Simulation summary

| Crystal | Space group | experiment | Theory | Bandgap calculated with the DD-RSH-CAM functional [eV] |
|---|---|---|---|---|
| ilmenite-type CaSnO₃ | - | band gap = 4.4 eV (powder, optical absorption) | DD-RSH-CAM | 6.32 |
| RbMo₂O₄F₅ | Imm2 | - | DD-RSH-CAM | 7.05 |
| CsBe₂ScAl₆V₂O₁₈ | R-3m | - | DD-RSH-CAM | 6.75 |
| BaAlGeN₃ | Pmc2₁ | - | DD-RSH-CAM | 3.89 |
| Zn₄Se₃S | P-43m | - | DD-RSH-CAM | 3.14 |
| palmierite-type Ba3Nb2O8 | R-3m | - | DD-RSH-CAM | 7.69 |
| Ac₂S₃ | I-42d | - | DD-RSH-CAM | 3.52 |
| Mg₂PN₃ | Cmc2₁ | band gap = 5.0 eV (powder, diffuse reflectance) | DD-RSH-CAM | 6.06 |